Q: What does HISS give for hexagonal Co3 Si1 (#194) (-2.4% uniaxial strain along [0001]) (remark: without LO-TO splitting)?
A: The highest phonon wavenumber at q = 0 (without LO–TO splitting) is 405 cm-1.

Q: What does DFT (PBEsol) give for monoclinic Mn1 Pb1 Sr2 Te4 (#10)?
A: The total magnetic moment per atom is 0.62 μ_B/atom.

Task: estimate the DFT (PBEsol) result for orthorhombic Ba₂In₂O₅ (+2% biaxial strain in the (001) plane, other dimensions held).
Answer: calculated direct gap Eg,dir 0.864 eV
In experiments on Ba2In2O5 (Ima2), the optical gap is 2.94 eV (at an unstated temperature, by diffuse reflectance spectroscopy, on a polycrystal).

Q: What does optPBE-vdW give for orthorhombic Ag3 Al1 (#65)?
A: The calculated VBM–CBM gap is 0.00 eV.

Task: estimate the MACE-MPA-0 (machine-learned potential) result for MgPbCdZnTe4 (P2/m) (remark: without LO-TO splitting).
Answer: highest phonon wavenumber at q = 0 (without LO–TO splitting) 232 cm-1

Task: estimate the DFT (PBEsol) result for tetragonal Cu2 Ga1 P4 Sn1 (#82).
Answer: bulk elastic modulus 87 GPa

Task: estimate the DFT (PBEsol) result for trigonal As1 Ga2 In2 Sb3 (#156) (+1.5% biaxial strain in the (0001) plane).
Answer: mean atomic volume 30.7 Å³ per atom

Task: estimate the BLYP result for cubic CmNi₂ (#227).
Answer: total magnetic moment per atom 0.00 μ_B/atom

Q: What does DFT-LDA give for hexagonal Au2 Hf1 Mg1 Si2 (#187)?
A: The density of states N(E) averaged over approximately EF ± 0.2 eV is 0.288 states/eV per atom.

Task: estimate the SOGGA result for trigonal Hf3 S5 Se5 Sn2 (#156) (remark: doubtful: it includes the strain energy of another functional's geometry).
Answer: formation energy per atom -1.01 eV per atom

Task: estimate the DFT (PBEsol) result for monoclinic As1 F4 K1 (#5).
Answer: mean atomic volume 17.3 Å³ per atom

Q: What does r2SCAN meta-GGA give for orthorhombic Cd2 S2 Se1 Zn1 (#44)?
A: The formation energy per atom is -0.84 eV per atom.